Calculated properties

Compound; Symmetry; lab value; Method; Remark; Result
LuFe2O4; R-3m; a = 3.433, c = 25.227 Å (rhombohedral layered LuFe2O4, ceramic, hexagonal setting, X-ray diffraction); DFT-r2SCAN; -; "a-axis lattice constant 3.419 Å; length of lattice vector c 24.977 Å"
rutile-type FeF₂; -; bulk modulus = 100 GPa (rutile, single crystal, 298 K, isothermal, high-pressure X-ray diffraction); B3LYP; -; bulk modulus B0 100 GPa
C15 LaRh₂; -; a = 7.64 Å (experimental value quoted from earlier work); optB86b-vdW; -; a-axis lattice constant 7.634 Å
LiF; Fm-3m; longitudinal speed of sound = 7.16 km/s, transverse speed of sound = 4.285 km/s (rock salt, 297 K, adiabatic, Hill average from single-crystal constants, resonance), Debye temperature = 732 K (calorimetric, low-temperature specific heat); AM05; -; "compressional wave velocity vp 7.11 km/s; vT 4.32 km/s; Debye temperature θD 699 K"
AlB2-type MnB₂; -; ordered moment = 2.6 μB (for Mn, 77 K); vdW-DF3-opt2; -; spin moment per Mn atom 2.15 μB
orthorhombic Ba₂GdInTe₅; Cmc2₁, orthorhombic; -; PBE0; -; heat of formation -1.55 eV atom⁻¹
RuIn3; P42/mnm; -; r2SCANh; -; heat of formation -0.31 eV atom⁻¹
MnPS3; C2/m; band gap = 2.94 eV (layered MPS3 structure, 5 K, optical); r2SCAN0; -; calculated energy gap 4.25 eV
La5Ge3; P63/mcm; -; DFT-r2SCAN; -; magnetic moment per atom 0.17 μB/atom
cubic BaB₆; Pm-3m, cubic; -; HSE06+D3; -; calculated lowest direct bandgap 0.31 eV
D024 ZrPd₃; P6₃/mmc, hexagonal; volume = 15.74 Å³/atom (diffraction); PET-OMat (a learned potential that was trained on PBE), at its own relaxed structure and not DFT's; -; volume 16.3 Å³/atom
rock-salt LuN; -; volume = 13.53 Å³/atom (diffraction); revPBE; -; volume 13.8 Å³/atom
orthorhombic HoAu₃; Pmmn, orthorhombic; volume = 19.13 Å³/atom (diffraction); RPBE; -; volume 20.6 Å³/atom
brunogeierite (Fe₂GeO₄); -; ordered moment = 4.05 μB (for Fe, 1.8 K, neutron powder diffraction); rev-vdW-DF2; -; spin moment per Fe atom 3.40 μB
galena (PbS); Fm-3m; shear modulus = 31.9 GPa (295 K, Voigt-Reuss-Hill average of measured elastic constants), Young's modulus = 70.2 GPa (300 K, ultrasonic pulse-echo), Poisson's ratio = 0.276 (isotropic average of measured elastic constants), C11 = 126.1 GPa (rock salt, 300 K), C12 = 28.9 GPa (galena, 298 K); PBE0; -; "isotropic modulus of rigidity 33.2 GPa; polycrystalline Young's modulus E 83.7 GPa; isotropic Poisson's ratio 0.262; second-order elastic constant C11 138 GPa; second-order elastic constant C12 18.7 GPa; second-order elastic constant C13 18.7 GPa"
inverse Heusler Fe₂CoGa; -; -; vdW-DF3-opt2; -; heat of formation -0.14 eV atom⁻¹
orthorhombic ZrI₃; Pmmn, orthorhombic; a = 6.679, b = 12.594, c = 7.292 Å (293 K, diffraction, on the paper's own axes); r2SCAN+D3; -; "a-axis lattice constant 6.639 Å; lattice parameter b 12.729 Å; length of lattice vector c 7.355 Å"
rhombohedral RbBO₂; R-3c, rhombohedral; formation enthalpy = -974.9 kJ/mol (298 K); revPBE+D3; -; heat of formation -2.25 eV atom⁻¹
Be2SiO4; R-3; -; PBE+D3; -; optical permittivity ε_opt 2.88
half-Heusler YPtSb; -; band gap = 0.16 eV (high-temperature resistivity); r2SCANh; -; calculated lowest direct bandgap 0.93 eV
monoclinic TiS₃; P2₁/m, monoclinic; -; RPBE; -; highest zone-centre mode frequency (LO/TO splitting included) 552 cm⁻¹
K2EuSiSe5; P21/c; -; HSEsol; -; spin moment per Eu atom 6.92 μB
orthorhombic Dy₄GaSbS₉; Aea2, orthorhombic; volume = 21.73 Å³/atom (293 K, diffraction); LAK; -; volume 22.9 Å³/atom
monoclinic Li₂In₂GeS₆; Cc, monoclinic; -; vdW-DF-cx; -; heat of formation -0.80 eV atom⁻¹
CsCl-type TlBr; Pm-3m; formation enthalpy = -172.3 kJ/mol, or -0.8929 eV/atom (CsCl type, 298 K); revPBE; -; heat of formation -0.85 eV atom⁻¹
matlockite-type BiOBr; -; -; vdW-DF-cx; without LO-TO splitting; highest optical phonon frequency at Γ 454 cm⁻¹
tetragonal RhSn₂; I4/mcm, tetragonal; -; BEEF-vdW, with its ensemble's spread; -; heat of formation -0.36 eV atom⁻¹
LiAlSi2O6; C2/c; "shear modulus = 72 GPa (spodumene, single crystal, 298 K, isotropic aggregate value), Poisson's ratio = 0.26 (spodumene, isotropic Voigt-Reuss-Hill average from single-crystal elastic constants); LiAlSi2O6 (keatite type, P41212): Young's modulus = 118 GPa (ceramic)"; RPBE; -; "isotropic modulus of rigidity 68.3 GPa; polycrystalline Young's modulus E 172 GPa; isotropic Poisson's ratio 0.256; second-order elastic constant C11 185 GPa; second-order elastic constant C12 67.3 GPa; second-order elastic constant C13 90.0 GPa"
trigonal PtSe₂; P-3m1, trigonal; -; RPBE; "it relaxed far from the starting structure; the highest polar mode's"; transverse optical phonon frequency at the Γ point 219 cm⁻¹
hexagonal CeCo₃B₂; P6/mmm, hexagonal; a = 5.057 Å (298 K); r2SCAN+D4; -; "a-axis lattice constant 5.107 Å; length of lattice vector c 2.888 Å"
monoclinic K₂FeGe₃Se₈; P2₁, monoclinic; volume = 28.22 Å³/atom (153 K, diffraction); DFT-HSE06; -; volume 31.0 Å³/atom
L21-Ni₂TiAl; -; -; optB86b-vdW; -; spin moment per Ni atom 0.00 μB